Calculated properties

According to r2SCAN+D4, orthorhombic AuSbS (Pca2₁, No. 29) has a theoretical energy gap of 0.47 eV.
At the r2SCAN level, tetragonal Nb₃Ta₂S₂ (I4/mmm, No. 139) shows a signed spin polarisation of the current (majority +, minority −) of 0.0 %, a ħω_p (minimum over directions) of 2.45 eV, a highest Drude plasma frequency along any direction of 4.21 eV, a resistivity–mean free path product of 18.4 10⁻¹⁶ Ω m², a ρ₀λ in the most favourable transport direction of 14.6 10⁻¹⁶ Ω m² and a product of bulk resistivity and mean free path along the least favourable axis of 39.3 10⁻¹⁶ Ω m².
At the r2SCAN level, K3InF6 (R-3) shows a volume of 18.0 Å3/atom. In the lab, K3InF6 (Fd-3) shows a volume of 17.36 Å³/atom (diffraction).
At the strained cells' levels (r2SCAN, without spin-orbit coupling) level, monoclinic ICl (P2₁/c, No. 14) shows a hole deformation potential of 0.8 eV.